AuCuInSn3 (P3m1, no. 156), neutral point defect Vac_Au (next to 1 Au, 1 Cu and 6 Sn), 36-atom simulation cell
functional: vdW-DF-cx
density of states within about 0.4 eV of the Fermi level: 0.399 states/eV per atom

BaMg2 (P63/mmc, no. 194)
functional: r2SCAN
lattice constant a: 6.656 Å
lattice constant c: 10.56 Å
observed: a = 6.663 Å (MgZn2 type (C14))

wolframite-type MgWO4 (P2/c, no. 13), point defect Ni_Mg, on 1 of 8 sublattice sites
functional: r2SCAN
computed widest gap near the Fermi level: 2.815 eV
computed gap between filled and empty levels: 2.815 eV
observed: undoped MgWO4 (P2/c): band gap 4.95 eV (77 K, excitation threshold of thermally stimulated luminescence)

Zr5In3 (Fmmm), (110) surface, 7.6 Å film
functional: HSE06
remark: doubtful: it includes the strain energy of another functional's geometry
surface energy: 1.5 J/m²

3R-GaSe, point defect Li_Se (site 2 of 2), on 1 of 14 sublattice sites
functional: HSE06+D3(BJ)
remark: doubtful
net spin moment of the cell: 0.500 μB
largest spin moment on one atom: 0.048 μB

TaMn3 (P3m1), Mo substituting for Ta (next to 13 Mn and 3 Ta), 1 in 9
functional: PBEsol
remark: not the ground state; doubtful
lattice constant a: 4.687 Å
lattice constant c: 7.718 Å
mean distance from the doped site to its 16 nearest neighbours: 2.778 Å
change in volume per atom: -0.495 %

rock salt ScSe(110) slab, 3.8 Å thick film
functional: r2SCAN+D3(BJ)
surface energy: 1.1 J/m²

Sn5Ge4Si (Cm, no. 8), point defect Sb_Sn (site 5 of 5), x_Sb = 4%
functional: r2SCAN
lattice constant a: 14.28 Å
lattice constant b: 4.327 Å
lattice constant c: 10.57 Å
mean distance from the doped site to its 4 nearest neighbours: 2.713 Å
change in volume per atom: 0.693 %